## monoclinic Ir2Au2Ga3Al3 in Pm
LDA results
electronic DOS in a window of about ±0.2 eV centered on the Fermi energy: 0.213 states/eV per atom

## orthorhombic AgAuTe in Cmcm
PBEsol results
remark: without LO-TO splitting
maximum zone-center phonon frequency (no LO-TO splitting): 189 1/cm

## orthorhombic Pb3WO5BrCl in Cmcm, -3% biaxial strain in the (010) plane, other dimensions held
r²SCAN results
remark: doubtful
electron band mass: 2.33 m_e

## orthorhombic TiSi in Cmmm, +3% biaxial strain in the (100) plane
vdW-DF2 results
V/N: 16.2 A^3/atom

## β-NaS, +3% biaxial strain in the (11-20) plane, other dimensions held
GW (G0W0 from PBEsol) results
calculated bandgap energy: 2.75 eV

## Zr2AlC MAX phase in P63/mmc
LDA results
remark: doubtful: it includes the strain energy of another functional's geometry
formation energy from the elements: -0.71 eV atom⁻¹

## SnSe, two-dimensional crystal, +1% biaxial strain in its plane
PBEsol results
electron affinity: 3.55 eV

## L10 NiFe in P4/mmm, -1.5% biaxial strain in the (001) plane
r²SCAN results
electronic DOS in a window of about ±0.2 eV centered on the Fermi energy: 0.562 states/eV per atom
mean magnitude of the group velocity on the Fermi surface: 5.441 10⁵ m/s
electron spin polarization in an energy window around EF: -52.92 %
highest spin moment of any atom: 2.864 μB
energy relative to the unstrained structure: 4.682 meV atom⁻¹
average in-plane stress (σxx + σyy)/2 (tensile > 0): -4.826 GPa
observed: unstrained Fe0.5Ni0.5 (alloy, Fm-3m): ordered moment = 2.54 μB (single crystal, for Fe, 300 K, disordered, neutron scattering)

## tetragonal NbNi4 in I4/m
WC results
electronic DOS in a window of about ±0.2 eV centered on the Fermi energy: 1.100 states/eV per atom

## MgZn3O4 in Pmm2, -0.8% uniaxial strain along [100]
PBE results
electron band mass: 0.20 m_e

## monoclinic WV3SeTe7 in Pm, +1% biaxial strain in the (001) plane, other dimensions held
rev-vdW-DF2 results
electronic DOS in a window of about ±0.4 eV centered on the Fermi energy: 0.677 states/eV per atom
energy relative to the unstrained structure: 2.179 meV atom⁻¹
average in-plane stress (σxx + σyy)/2 (tensile > 0): 1.426 GPa

## orthorhombic NiGe in Pnma, -2.4% biaxial strain in the (001) plane
PBEsol results
calculated bandgap energy: 0.00 eV

## Hg4ZnTe5 in I-4m2
LDA results
calculated bandgap energy: 0.00 eV

## zinc-blende SiGe in F-43m, +1.8% shear strain between [110] and [001]
PBE results
lowest zone-center optical phonon frequency (negative if imaginary): 395.7 1/cm

## orthorhombic RuAl2 in Fddd
r²SCAN results
ΘD (elastic): 591.8 K
observed: Debye temperature = 520 K (orthorhombic TiSi2 type, ceramic, from elastic constants, ultrasonic pulse echo)

## tetragonal Sr2MgWO6, +2% biaxial strain in the (001) plane
r²SCAN results
remark: without LO-TO splitting
maximum zone-center phonon frequency (no LO-TO splitting): 844 1/cm
observed: unstrained Sr2MgWO6 (I4/m): highest zone-centre phonon = 857 cm⁻¹ (powder, Raman)